DFT results

alpha-N4Si3, under +6.75% shear between [0001] and [11-20]
functional: GFN1-xTB (tight binding)
computed direct band gap: 4.600 eV
expt.: unstrained N4Si3 (P31c): optical gap 5.6 eV (powder, diffuse reflectance edge)

C3MoTaW [#174]
functional: HISS
lowest q = 0 optical phonon frequency ν_opt (minus sign if imaginary): 159.1 cm-1

AlGa2NP2 [#44]
functional: DFT (r2SCAN)
longest N–neighbour distance in the first coordination sphere: 2.100 Å

Mo4Pt [#166]
functional: DFT (PBEsol)
DOS near EF (about ±0.2 eV): 0.819 states/eV per atom
G_VRH: 101.4 GPa
Young's modulus (Voigt–Reuss–Hill average): 270.8 GPa
single-crystal elastic constant C11: 425.6 GPa
single-crystal elastic constant C12: 245.1 GPa
single-crystal elastic constant C13: 162.0 GPa

GaAl2N2P [P3m1], -1.5% uniaxial strain along [11-20]
functional: DFT (r2SCAN)
atomic volume: 13.6 A^3/atom

K2ScSbTe3S [Pm], +2.4% uniaxial strain along [001], other dimensions held
functional: HSEsol
computed bandgap energy: 1.88 eV

AuBiGe [#156]
functional: RPA@r²SCAN
remark: doubtful: it includes the strain energy of another functional's geometry
formation energy: 0.18 eV atom⁻¹

ordered PbS0.75Se0.25 [#12]
functional: hybrid DFT (HSE06)
atomic volume: 27.3 A^3/atom

S2Zr [#166]
functional: optB88-vdW
atomic volume: 23.4 A^3/atom

AsCaK [#129]
functional: DFT (r2SCAN)
lowest q = 0 optical phonon frequency ν_opt (minus sign if imaginary): 49.56 cm-1

AlCu2InO4 [#10]
functional: DFT (r2SCAN)
remark: without LO-TO splitting
highest phonon wavenumber at q = 0 (without LO–TO splitting): 719 cm-1

Al3MgSr2 [#8]
functional: hybrid DFT (HSE06)
atomic volume: 26.9 A^3/atom
expt.: Al3MgSr2 (P63/mmc): volume 29.69 Å³/atom (293 K, diffraction)